Q: What does WC give for CdSiO₃ (R3̄)?
A: The Voigt–Reuss–Hill shear modulus is 71.67 GPa, the E_Hill is 190.4 GPa, the elastic tensor component C11 is 364.3 GPa, the elastic tensor component C12 is 147.8 GPa and the elastic tensor component C13 is 100.7 GPa.

Q: What does r2SCAN+D3(BJ) give for C₄H₅F₂NO₂ (P2₁/c) (at p = 4.5 GPa)?
A: The longest C–X distance (X = first-shell neighbor) is 1.499 Å and the relative change in volume ΔV/V_0 is -14.88 %.

Q: What does DFT-LDA give for C₆Al₂Cl₁₀N₂S₄ (P1̄) (uniaxial [001] strain of -2%) (remark: doubtful)?
A: The electron band mass is 2.21 m₀.

As measured, NbAs2 (C2/m) has a volume of 18.01 Å³/atom (295 K, diffraction).
Task: estimate the GGA-PBEsol result for NbAs₂ (C2/m) (relaxed from C2/m).
Answer: volume 17.7 Å³ per atom